First-principles data

At the PBE level, ordered In0.5Ga0.5AlO3 (space group R3) ((0001) biaxial strain, ε = -1.2%) shows a calculated band gap of 3.27 eV.
At the PBEsol+U level, ordered Sr0.5Ca0.5TiO3 (space group Cmcm) shows a calculated band gap of 2.38 eV.
According to HSE06@PBE, Li2YBiS4 (space group C2/m) has a calculated band gap of 2.63 eV.
According to r²SCAN, Gadox (Gd2O2S) has a calculated band gap of 3.00 eV. Experiment gives Gd2O2S (P-3m1) an optical gap of 4.6 eV (roughly, at an unstated temperature).